Calculated properties

Within r²SCAN, CsCd4P2As [P4/mmm, #123] is found to have a lattice constant a of 4.468 Å, a lattice constant c of 10.84 Å, a density of 5.521 g/cm³ and a mean distance to the nearest neighbour of 2.813 Å.
NaLaBi2O6 [R3, #146] was studied in HSE, where its electron effective mass equals 0.45 electron masses.
When In (I4/mmm) is measured, the volume is 26.02 Å³/atom (diffraction). bct indium metal was studied in GGA-PBEsol, where its volume equals 25.6 Å³ per atom.
CaHgSe2 [R-3m, #166] was studied in AM05 (remark: doubtful: the cell is unstable against strain in DFT), where its bulk modulus equals 61 GPa.
Within HISS, CaS2 [Cmcm] is found to have a calculated smallest direct gap of 3.432 eV and a hole mass (harmonic mean over directions) of 0.554 m_e.
black P [Cmce] (-2.25% uniaxial strain along [100]) was studied in LDA, where its density of states within about 0.2 eV of the Fermi level equals 0.056 states/eV per atom, its energy relative to the unstrained cell equals 3.956 meV/atom and its uniaxial stress, positive in tension equals -3.284 GPa.
Within rMS-RPBEl, Ga2AlBAs4 [R3m, #160] (remark: doubtful: the gap is so narrow that the bands may be inverted) is found to have a hole mass (harmonic mean over directions) of 0.128 m_e.
Within r²SCAN, Ti5WAu2 [P-4m2] is found to have a density of states within about 0.2 eV of the Fermi level of 0.734 states/eV per atom.